orthorhombic CsSr₂BiO₅ (Immm) was studied in SevenNet-l3i5 (machine-learned potential), where its bulk elastic modulus equals 74 GPa. Within SevenNet-0 (machine-learned potential), orthorhombic AgZn₂GaO₄ (Ama2) is found to have a bulk elastic modulus of 114 GPa. Within PET-OMat-S (machine-learned potential), monoclinic Zr₄FePdP₂ (Pm) is found to have a bulk elastic modulus of 138 GPa. Within PBEsol, tetragonal Fe₅Co₃ (I4/mmm) is found to have a bulk elastic modulus of 223 GPa. Zr4CoRh5Sn4 (Pm) was studied in PET-OMat-S (machine-learned potential), where its bulk elastic modulus equals 146 GPa. Experimentally, PbRuO3 (orthorhombic perovskite Pbnm, Pnma) has a bulk modulus of 189.8 GPa (powder, 300 K, synchrotron XRD in diamond anvil cell). Within HSE06, PbRuO3 (P21/m) is found to have a bulk elastic modulus of 73 GPa. cubic RhCoHgAl (F4̄3m) (on the lattice of RhCoZnAl) was studied in MACE-MPA-0 (machine-learned potential), where its bulk elastic modulus equals 356 GPa. Within rVV10, triclinic C₂₂H₂₅Br₂NO₂S₂Pb (P1̄) is found to have a bulk elastic modulus of 10 GPa. SrMg2Au2Al2 (R-3m) was studied in PBEsol, where its bulk elastic modulus equals 58 GPa. tetragonal Ta₄Ru₂NiAl₉ (P4mm) was studied in PBEsol, where its bulk elastic modulus equals 165 GPa. hexagonal YScCS (P6₃mc) was studied in PBEsol, where its bulk elastic modulus equals 122 GPa. BaRhIrSi2 (I-4m2) was studied in PET-OMat-S (machine-learned potential), where its bulk elastic modulus equals 68 GPa. trigonal Ni₂AuTe₆ (P3̄1m) was studied in PBEsol, where its bulk elastic modulus equals 67 GPa. tetragonal Ag₈Co (I4/mmm) was studied in r2SCAN (remark: not the ground state), where its bulk elastic modulus equals 107 GPa. Within HSE12s, trigonal Mo₂CrTaN₄ (P3̄m1) (on the lattice of Mo2CrRuN4) is found to have a bulk elastic modulus of 398 GPa. Within PET-OMAD-S (machine-learned potential), MgTiCl6 (P-3) is found to have a bulk elastic modulus of 8 GPa.